DFT results

| Formula | Symmetry | Method | Remark | Result | observed |
|---|---|---|---|---|---|
| Pt$_{3}$Mn$_{2}$TiSb$_{3}$ | Amm2 | r²SCAN | - | site magnetic moment (max.) 4.27 μ_B; saturation magnetic polarisation J$_{s}$ 0.00 T; Fermi-level spin polarization magnitude 0.0 %; E(lowest non-FM order) − E(FM) -35 meV per magnetic atom | - |
| Gd$_{2}$O$_{6}$S | C2/c | r²SCAN | - | site magnetic moment (max.) 6.86 μ_B; saturation magnetic polarisation J$_{s}$ 0.00 T; E(lowest non-FM order) − E(FM) -4 meV per magnetic atom | - |
| MnNaF$_{4}$ | P2$_{1}$/c | r²SCAN+U | the magnetic order is undecided | site magnetic moment (max.) 3.28 μ_B; saturation magnetic polarisation J$_{s}$ 0.61 T; E(lowest non-FM order) − E(FM) 0.0 meV per magnetic atom | ordered moment 3.52 μB (for Mn, neutron diffraction) |
| Be2CrF7 | R-3 | r²SCAN+U | - | site magnetic moment (max.) 2.42 μ_B; saturation magnetic polarisation J$_{s}$ 0.27 T; E(lowest non-FM order) − E(FM) 0.0 meV per magnetic atom | - |
| MnV4O5 | P21/m | r²SCAN+U | - | site magnetic moment (max.) 4.19 μ_B; saturation magnetic polarisation J$_{s}$ 0.00 T; E(lowest non-FM order) − E(FM) -259 meV per magnetic atom | - |
| CoBr$_{2}$ | I$\bar{4}$2d | r²SCAN | - | site magnetic moment (max.) 2.46 μ_B; saturation magnetic polarisation J$_{s}$ 0.00 T; E(lowest non-FM order) − E(FM) -37 meV per magnetic atom | CoBr2 (P-3m1): ordered moment 2.8 μB (for Co, neutron diffraction) |
| ZnPtFe$_{2}$Mn$_{2}$ | P4/nmm | r²SCAN | - | site magnetic moment (max.) 3.80 μ_B; saturation magnetic polarisation J$_{s}$ 0.00 T; Fermi-level spin polarization magnitude 0.0 %; E(lowest non-FM order) − E(FM) -153 meV per magnetic atom | - |
| MnCsF$_{4}$ | P3 | r²SCAN+U | the magnetic order is undecided | site magnetic moment (max.) 3.27 μ_B; saturation magnetic polarisation J$_{s}$ 0.36 T; E(lowest non-FM order) − E(FM) 0.0 meV per magnetic atom | MnCsF4 (P4/n): ordered moment 4 μB (for Mn, 2.2 K, neutron powder diffraction) |
| TaU$_{2}$N$_{3}$ | P6$_{3}$/mmc | r²SCAN | - | site magnetic moment (max.) 1.64 μ_B; saturation magnetic polarisation J$_{s}$ 0.00 T; Fermi-level spin polarization magnitude 0.0 %; E(lowest non-FM order) − E(FM) -39 meV per magnetic atom | - |
| Ti$_{3}$Mn$_{4}$Li$_{9}$O$_{16}$ | P1 | r²SCAN | the magnetic order is undecided | site magnetic moment (max.) 3.72 μ_B; saturation magnetic polarisation J$_{s}$ 0.68 T; Fermi-level spin polarization magnitude 59 %; E(lowest non-FM order) − E(FM) 1 meV per magnetic atom | - |
| Co$_{3}$Cs$_{2}$Se$_{4}$ | Ibam | r²SCAN+rVV10 | - | site magnetic moment (max.) 2.29 μ_B; saturation magnetic polarisation J$_{s}$ 0.00 T; E(lowest non-FM order) − E(FM) -151 meV per magnetic atom | - |
| K2FeBr4 | P-1 | r²SCAN+U+rVV10 | - | site magnetic moment (max.) 3.53 μ_B; saturation magnetic polarisation J$_{s}$ 0.00 T; E(lowest non-FM order) − E(FM) -1 meV per magnetic atom | - |
| Ru$_{2}$MnNb | Fm$\bar{3}$m | r²SCAN | the magnetic order is undecided | site magnetic moment (max.) 3.83 μ_B; saturation magnetic polarisation J$_{s}$ 0.00 T; Fermi-level spin polarization magnitude 0.0 %; E(lowest non-FM order) − E(FM) -2 meV per magnetic atom | - |
| SnInGd$_{6}$ | Fm$\bar{3}$m | r²SCAN | - | site magnetic moment (max.) 7.61 μ_B; saturation magnetic polarisation J$_{s}$ 2.37 T; Fermi-level spin polarization magnitude 27 %; E(lowest non-FM order) − E(FM) 68 meV per magnetic atom | - |
| VO2 | Pna21 | r²SCAN+U | - | site magnetic moment (max.) 0.83 μ_B; saturation magnetic polarisation J$_{s}$ 0.35 T; E(lowest non-FM order) − E(FM) 16 meV per magnetic atom | - |
| Sr2FeRuO6 | I4/m | r²SCAN+U | - | site magnetic moment (max.) 3.95 μ_B; saturation magnetic polarisation J$_{s}$ 0.00 T; E(lowest non-FM order) − E(FM) -60 meV per magnetic atom | - |
| Fe$_{2}$CoO$_{2}$F$_{4}$ | P2$_{1}$ | r²SCAN+U | - | site magnetic moment (max.) 3.86 μ_B; saturation magnetic polarisation J$_{s}$ 0.00 T; E(lowest non-FM order) − E(FM) -155 meV per magnetic atom | - |
| Sn$_{2}$Co$_{21}$B$_{6}$ | Fm$\bar{3}$m | r²SCAN | the magnetic order is undecided | site magnetic moment (max.) 2.13 μ_B; saturation magnetic polarisation J$_{s}$ 1.08 T; Fermi-level spin polarization magnitude 51 % | saturation moment per atom 0.514 μB (tau (Cr23C6 type), per Co atom, extrapolated to 0 K and infinite field) |
| CsCoO$_{4}$B | P1 | r²SCAN+U | - | site magnetic moment (max.) 2.90 μ_B; saturation magnetic polarisation J$_{s}$ 0.00 T; E(lowest non-FM order) − E(FM) -22 meV per magnetic atom | - |
| Ni$_{7}$Nb$_{3}$B$_{2}$ | R$\bar{3}$m | r²SCAN | - | site magnetic moment (max.) 0.63 μ_B; saturation magnetic polarisation J$_{s}$ 0.00 T; Fermi-level spin polarization magnitude 0.0 %; E(lowest non-FM order) − E(FM) -5 meV per magnetic atom | - |
| CoTlLiS$_{2}$ | I$\bar{4}$m2 | r²SCAN | - | site magnetic moment (max.) 2.25 μ_B; saturation magnetic polarisation J$_{s}$ 0.00 T; E(lowest non-FM order) − E(FM) -115 meV per magnetic atom | - |
| V$_{2}$LiF$_{7}$ | C2/c | r²SCAN+rVV10 | the magnetic order is undecided | site magnetic moment (max.) 1.50 μ_B; saturation magnetic polarisation J$_{s}$ 0.00 T; E(lowest non-FM order) − E(FM) 0.0 meV per magnetic atom | - |
| UVN2 | Pnma | r²SCAN | the magnetic order is undecided | site magnetic moment (max.) 1.17 μ_B; saturation magnetic polarisation J$_{s}$ 0.28 T; Fermi-level spin polarization magnitude 48 %; E(lowest non-FM order) − E(FM) 4 meV per magnetic atom | - |
| MoRbF$_{4}$ | Cmc2$_{1}$ | r²SCAN | - | site magnetic moment (max.) 1.59 μ_B; saturation magnetic polarisation J$_{s}$ 0.00 T; E(lowest non-FM order) − E(FM) -58 meV per magnetic atom | - |
| Mn$_{2}$O$_{3}$ | P2$_{1}$/c | r²SCAN+U+rVV10 | - | site magnetic moment (max.) 3.18 μ_B; saturation magnetic polarisation J$_{s}$ 0.00 T; E(lowest non-FM order) − E(FM) -59 meV per magnetic atom | Mn2O3 (Pbca): ordered moment 3.3 μB (for Mn, 2 K, neutron powder diffraction) |
| CrFe$_{2}$Mn$_{3}$O$_{8}$ | R3m | r²SCAN+U | the magnetic order is undecided | site magnetic moment (max.) 4.08 μ_B; saturation magnetic polarisation J$_{s}$ 0.98 T; E(lowest non-FM order) − E(FM) -143 meV per magnetic atom | - |
| Ga$_{3}$Co$_{8}$Mn$_{3}$Sc$_{10}$ | R$\bar{3}$m | r²SCAN | the magnetic order is undecided | site magnetic moment (max.) 1.47 μ_B; saturation magnetic polarisation J$_{s}$ 0.00 T; Fermi-level spin polarization magnitude 2 %; E(lowest non-FM order) − E(FM) -18 meV per magnetic atom | - |
| Ti$_{5}$Fe$_{3}$O$_{12}$ | P1 | r²SCAN+U | - | site magnetic moment (max.) 3.43 μ_B; saturation magnetic polarisation J$_{s}$ 0.55 T; E(lowest non-FM order) − E(FM) -16 meV per magnetic atom | - |
| IrPt$_{5}$O$_{8}$ | P$\bar{4}$m2 | r²SCAN | the magnetic order is undecided | site magnetic moment (max.) 0.41 μ_B; saturation magnetic polarisation J$_{s}$ 0.07 T; Fermi-level spin polarization magnitude 2 %; E(lowest non-FM order) − E(FM) 3.1 meV per magnetic atom | - |
| Mn$_{2}$RbPPo | I4mm | r²SCAN | - | site magnetic moment (max.) 3.98 μ_B; saturation magnetic polarisation J$_{s}$ 0.00 T; E(lowest non-FM order) − E(FM) -365 meV per magnetic atom | - |
| CoMnY$_{2}$C$_{2}$ | P4$_{2}$/mnm | r²SCAN | - | site magnetic moment (max.) 2.82 μ_B; saturation magnetic polarisation J$_{s}$ 0.00 T; Fermi-level spin polarization magnitude 0.0 %; E(lowest non-FM order) − E(FM) -190 meV per magnetic atom | - |
| Zn$_{2}$La | P6/mmm | r²SCAN | - | site magnetic moment (max.) 0.12 μ_B; saturation magnetic polarisation J$_{s}$ 0.07 T; Fermi-level spin polarization magnitude 26 %; E(lowest non-FM order) − E(FM) 5.9 meV per magnetic atom | - |